DFT results

kesterite-type CZTSe, -2.25% biaxial strain in the (001) plane, other dimensions held
functional: r²SCAN
computed smallest direct gap: 0.206 eV
experiment: unstrained Cu2ZnSnSe4 (I-4): band gap 1.05 eV (single crystal, electrolyte electroreflectance)

trigonal Cd2HgZn3S6 in #156
functional: PBE+D3(BJ)
orientationally averaged effective hole mass (harmonic average): 0.440 m0

tetragonal Cs2SnPbCl6 in #123, -1% biaxial strain in the (001) plane
functional: GGA-PBEsol
lattice strain Δd/d_0 of the (001) planes: 0.302 %

rhombohedral ZnSiO3 (zinc metasilicate) in #155
functional: rigid-ion Morse (force field)
remark: without LO-TO splitting
maximum zone-center phonon frequency (no LO-TO splitting): 920 cm^-1

Co3Cu4 in R-3m
functional: MEAM (force field)
C44: 51.47 GPa

half-Heusler YbNiSb
functional: PET-OMat-S (machine-learned potential)
bulk modulus K: 95 GPa

rhombohedral Mg2Hg2S3Se in #160
functional: GGA-PBE
orientationally averaged effective hole mass (harmonic average): 0.264 m0

Ge9Sn in Imm2
functional: GFN1-xTB (tight binding)
bulk modulus K: 69 GPa

orthorhombic Mo2STe3 in #44, -1% biaxial strain in the (010) plane
functional: r²SCAN+rVV10
volume per atom: 23.7 Å3/atom

Al3B5N8 in Cm
functional: PBEsol+D3(BJ)
computed smallest direct gap: 3.160 eV

orthorhombic dinickel germanide
functional: GGA-PBE
average DOS within approximately ±0.4 eV of the Fermi level: 0.494 states/eV per atom

trigonal In3AsSb2 in #156
functional: GGA-PBE
volume per atom: 34.6 Å3/atom

Al5As2Sb3 in I-4m2
functional: GGA-PBEsol
remark: doubtful
static dielectric constant: 13.2

monoclinic Ag2H2OSe in #6, +3% shear strain between [010] and [100]
functional: MACE-MPA-0 (machine-learned potential)
E(ε) − E(0): 0.252 meV per atom
shear stress component: 0.157 GPa

hexagonal CdHgPF in #187
functional: PW91
average DOS within approximately ±0.2 eV of the Fermi level: 0.131 states/eV per atom

cubic CdSe (cadmium selenide) in #225
functional: SCAN
volume per atom: 23.0 Å3/atom
experiment: CdSe (P63mc): volume 28.05 Å³/atom (diffraction)